Computed values

At the PET-OMat-S (machine-learned potential) level, CuPt2Co (P-6m2) shows a Hill shear modulus of 81.32 GPa, a Hill-averaged Young's modulus of 214.7 GPa, an elastic stiffness constant C11 of 330.9 GPa, an elastic stiffness constant C12 of 145.1 GPa, an elastic stiffness constant C13 of 127.0 GPa and an elastic stiffness constant C33 of 329.9 GPa.
At the PW91 level, A15 PtNb3 (+2% uniaxial strain along [110]) shows an average DOS within approximately ±0.2 eV of the Fermi level of 1.218 states/eV per atom.
According to DFT-r2SCAN, β-silicon nitride (at 6 GPa) has a calculated band gap of 5.1 eV. Experiment gives Si3N4 (amorphous) at ambient pressure a band gap of 5.0 eV (approximate value).
At the DFT-PBE level, Al8Mn4Sc (I4/mmm) shows a ΔHf of -0.3 eV atom⁻¹.
According to DFT-PBE, tetragonal barium titanate (P4mm) has a lattice parameter a of 3.996 angstrom, a cell parameter along the c axis of 4.227 angstrom, a density ρ of 5.735 g cm⁻³, a ⟨dNN⟩ of 2.093 angstrom and a d_min(Ti–any atom) of 1.815 angstrom. Experiment gives it a = 3.992, c = 4.038 Å (tetragonal perovskite, 300 K, high-resolution XRD) and a density of 6.06 g/cm³ (tetragonal, single crystal, 299 K).
According to DFT-PBE, PtRh (R-3m) (+1.6% biaxial strain in the (0001) plane) (remark: doubtful) has a strain energy of 9.726 meV per atom.
At the HSE03 level, BaAg2ZrTe4 (Cmm2) (+3% uniaxial strain along [100], other dimensions held) shows a calculated band gap of 1.8 eV.
At the DFT-PBE level, NbKS3 (R3m) shows a directional harmonic mean hole mass ⟨1/mh*⟩⁻¹ of 0.681 mₑ.
According to PET-OMat-S (machine-learned potential), PdCoFe2 (P4/mmm) (on the lattice of Fe2CoNi) (remark: without LO-TO splitting) has a maximum zone-center phonon frequency (no LO-TO splitting) of 270 cm-1.
At the DFT-PBE level, In9NiCoK (P-6m2) (+1.2% biaxial strain in the (10-10) plane) shows a strain energy of 1.550 meV per atom and a half-trace of the in-plane stress tensor (compression negative) of 0.880 GPa.
According to AM05, ZrCrN2 (P-6m2) has a total magnetic moment per atom of 0.4 Bohr magnetons per atom.
At the PBE+U level, V4Ni3SrO12 (P-1) shows a ΔHf of -2.2 eV atom⁻¹.
At the DFT-PBE level, Al8Co2InCa (Cmmm) shows a density ρ of 3.699 g cm⁻³, a ⟨dNN⟩ of 2.537 angstrom, a lattice parameter a of 7.916 angstrom, a b of 14.29 angstrom, a cell parameter along the c axis of 3.879 angstrom and an average of the 2 shortest interatomic distances from the In site of 2.455 angstrom.
At the r²SCAN+D4 level, AlGa4InN6 (R3) shows a V/N of 12 Å³/atom.
According to DFT-HSE06, a 2D form of ordered Zr0.5Ti0.5SnS4 has a VBM depth below vacuum of 7.2 eV.
At the DFT-PBE level, CrTiHf2N4 (P2/m) (+3% biaxial strain in the (100) plane) shows a lattice parameter a of 5.178 angstrom, a b of 3.234 angstrom, a cell parameter along the c axis of 5.560 angstrom, a density ρ of 9.799 g cm⁻³, a ⟨dNN⟩ of 2.204 angstrom and a shortest Hf–neighbor distance in the first coordination shell of 2.233 angstrom.